## CaLaSe2 in P4/mmm
DFT (LDA) results
remark: without LO-TO splitting
top zone-centre optical mode: 201 cm-1

## Cd₄SSe₃ in #160, (0001)-plane biaxial strain: +1%
Stillinger-Weber (force field) results
remark: without LO-TO splitting
top zone-centre optical mode: 354 cm-1

## VFe3 in Pm-3m, +0.5% uniaxial strain along [111]
CHGNet 0.3.0 (machine-learned potential) results
remark: without LO-TO splitting
top zone-centre optical mode: 257 cm-1

## Ga₃AlN₃P in #156
DFT-PBEsol results
remark: without LO-TO splitting
top zone-centre optical mode: 711 cm-1

## Zr3AgZn2 in P4/mmm
DFT-PBEsol results
remark: without LO-TO splitting
top zone-centre optical mode: 186 cm-1

## SrSn₄Se₅ in #71
PET-OMAD-S (machine-learned potential) results
remark: without LO-TO splitting
top zone-centre optical mode: 181 cm-1

## beryllium selenide in #164
r²SCAN+D3(BJ) results
remark: without LO-TO splitting
top zone-centre optical mode: 517 cm-1
measured: BeSe (F-43m): highest zone-centre phonon 501 cm⁻¹ (film, Raman scattering)

## SrIn₅ in #216
DFT-PBEsol results
remark: without LO-TO splitting
top zone-centre optical mode: 176 cm-1

## PdAu4Sn in C2/m, +0.75% biaxial strain in the (010) plane
DFT-r2SCAN results
remark: without LO-TO splitting
top zone-centre optical mode: 140 cm-1

## PdAlTe₄ in #12
DFT-PBEsol results
remark: without LO-TO splitting
top zone-centre optical mode: 278 cm-1

## LaIr₂B₂N in #139, ε = +1.6% along [001], all other strain components zero
DFT-HSE06 results
remark: without LO-TO splitting
top zone-centre optical mode: 1035 cm-1

## rock-salt SrO in Fm-3m, -1.6% uniaxial strain along [111]
DFT-PBEsol results
remark: without LO-TO splitting
top zone-centre optical mode: 211 cm-1
measured: unstrained SrO (Fm-3m): highest zone-centre phonon 224 cm⁻¹

## TaV₂S₆ in #148
r²SCAN+rVV10 results
remark: doubtful; without LO-TO splitting
top zone-centre optical mode: 383 cm-1

## HfTi₃Si₂C₆ in #156
PET-MAD-S 1.6+D3(BJ) (machine-learned potential) results
remark: without LO-TO splitting
top zone-centre optical mode: 833 cm-1

## Mg₂Zn₃S₅ in #119, in the unit cell of Mg₂Zn₃Se₅
DFT-PBEsol results
remark: without LO-TO splitting
top zone-centre optical mode: 353 cm-1

## Ca3Mn2O5 in Immm
DFT-PBEsol results
remark: without LO-TO splitting
top zone-centre optical mode: 623 cm-1